Simulation summary

Q: What does r²SCAN give for orthorhombic TaNiB2 (space group Pnma)?
A: The tantalum 5d density of states at the Fermi energy per eV per tantalum atom is 0.28, the nickel 3d density of states at the Fermi energy per eV per nickel atom is 0.36 and the boron 2p density of states at the Fermi energy per eV per boron atom is 0.080.

Q: What does HSE06 give for tetragonal Cu2GaAlTe4 (space group I-4)?
A: The theoretical smallest valence-to-conduction band separation at the same k-point is 1.71 eV, the bandgap calculated with spin–orbit coupling (SOC) is 1.37 eV and the theoretical minimum direct band gap with spin-orbit coupling is 1.48 eV.
Measurements on Cu2GaAlTe4 (alloy, I-42d) find a band gap of 1.45 eV (nanostructure) and a band gap of 1.65 eV (film, optical absorption).

Task: estimate the r²SCAN result for monoclinic CaYb(CN2)Cl2 (space group Cm).
Answer: volume per atom 18.1 A^3/atom

Q: What does r²SCAN give for orthorhombic Ca2RhPtP2 (space group Pmc21) (remark: metallic, and in good metals electrons carry most of the heat)?
A: The B/G is 2.32, the speed of longitudinal sound waves is 5.02 km/s, the shear-wave speed c_s is 2.62 km/s, the average elastic wave velocity v_m is 2.93 km/s, the Debye characteristic temperature is 325 K and the κ_L,min is 0.79 W/(m K).